Computed values

Within PET-OMAD-S (machine-learned potential), W3MoO12 (I4mm) is found to have an average volume per atom of 13.9 A^3/atom. Ag1 Cu1 In1 (Imm2) was studied in DFT (PBEsol), where its average volume per atom equals 16.5 A^3/atom. Within DFT (r2SCAN), Mo1 N5 W4 (Cm) is found to have an average volume per atom of 10.2 A^3/atom. hafnium zirconate (HfZrO4) (P21) was studied in DFT (PBEsol), where its average volume per atom equals 11.5 A^3/atom. Within DFT (PBE), C1 Si1 Zr2 (R-3m) is found to have an average volume per atom of 16.2 A^3/atom. Within DFT (PBE), Nb1 Sc2 Se6 Ta1 (R3) (1 GPa) is found to have an average volume per atom of 22.2 A^3/atom. Within MACE-MPA-0 (machine-learned potential), Ga1 La2 O6 Sc1 (Fm-3m) is found to have an average volume per atom of 12.7 A^3/atom. As1 Nb2 P1 (Imm2) (under biaxial strain of -0.8% in the (001) plane) was studied in vdW-DF-C09, where its average volume per atom equals 16.5 A^3/atom. Within DFT (PBE), Cd1 S1 Sn1 Te1 (P4/mmm) (4 GPa) is found to have an average volume per atom of 25.1 A^3/atom. tungsten triselenide (WSe3) (Pm-3m) was studied in DFT (PBEsol), where its average volume per atom equals 29.2 A^3/atom. Within DFT (PBE), O8 Si1 Ti1 Zr2 (I-4m2) (under biaxial strain of +2% in the (001) plane) is found to have an average volume per atom of 12.2 A^3/atom. Ge1 Pd3 Sn1 Zn3 (Pm) (under biaxial strain of +2.4% in the (001) plane) was studied in PET-OMat-S (machine-learned potential), where its average volume per atom equals 16.3 A^3/atom. Co3 Pd1 (Imm2) (under uniaxial strain of -2% in the [100] direction) was studied in SevenNet-0 (machine-learned potential), where its average volume per atom equals 12.1 A^3/atom. hcp aluminium was studied in DFT (PBE), where its average volume per atom equals 16.6 A^3/atom. Experimentally, Al (Fm-3m) has a volume of 16.41 Å³/atom (diffraction). Within PET-OMat-S (machine-learned potential), Al1 Ga1 Sb2 (R3m) (under uniaxial strain of -3% in the [11-20] direction) is found to have an average volume per atom of 29.6 A^3/atom. Within DFT (PBEsol), CoZnO2 (Cm) (-3% biaxial strain in the (001) plane) is found to have an average volume per atom of 11.3 A^3/atom. MoRu11 (R32) (-1% uniaxial strain along [1-100]) was studied in PET-OMAD-S (machine-learned potential), where its average volume per atom equals 13.4 A^3/atom. Co1 Si1 V1 (F-43m) (under uniaxial strain of +2% in the [001] direction) was studied in DFT (PBE), where its average volume per atom equals 13.4 A^3/atom. In experiments on unstrained Co1 Si1 V1 (Pnma), the volume is 12.23 Å³/atom (293 K, diffraction). Within DFT (PBEsol), Ag1 Cs2 I6 Y1 (P4/mmm) is found to have an average volume per atom of 42.9 A^3/atom. RuFe (Pm-3m) was studied in PET-OMat-S (machine-learned potential), where its average volume per atom equals 13.0 A^3/atom. Within DFT (PBEsol), CuGeSTe (R3m) is found to have an average volume per atom of 18.9 A^3/atom. LiAlI4 (P21/m) was studied in PBE+D3(BJ), where its average volume per atom equals 36.7 A^3/atom. Within DFT (PBE), Na2BaSi4 (Ima2) is found to have an average volume per atom of 26.3 A^3/atom. Measurements on Na2BaSi4 (Ima2) find a volume of 26.21 Å³/atom (296 K, diffraction). Within DFT (PBEsol), Co1 Fe6 Ni5 (P4/mmm) (under biaxial strain of +1% in the (001) plane) is found to have an average volume per atom of 10.9 A^3/atom.